First-principles data

r2SCAN gives trigonal NbSi2O6 in P-31m, no. 162 (under uniaxial strain of +1.5% in the [0001] direction, other dimensions fixed) a calculated energy band gap of 0.00 eV.

sX-LDA predicts that wurtzite-stannite Cu2CdGeS4 in Pmn21 (+1.6% uniaxial strain along [001]) has a calculated energy band gap of 1.77 eV. In the lab, unstrained Cu2CdGeS4 (orthorhombic wurtzite-like, Pmn21) shows a band gap of 2.05 eV (quoted from earlier experiment).

HSE06+D3(BJ) gives monoclinic Hf2TiTe6 in C2/m, no. 12 a calculated energy band gap of 0.00 eV.

GW (G0W0 from r2SCAN) gives RbNaAg2Se2 in C2/m a calculated energy band gap of 3.42 eV.

M05 gives monoclinic SrMg2NiF8 in P2/m, no. 10 (++− spin pattern) a calculated energy band gap of 6.59 eV.

HSE06 predicts that monoclinic Cd4Pd6SnPb in C2/m, no. 12 has a calculated energy band gap of 0.00 eV.

SOGGA11 gives C10H12P2O4 in P-1 a calculated energy band gap of 3.98 eV.

LDA gives orthorhombic UIrSi2 in Immm, no. 71 a calculated energy band gap of 0.00 eV.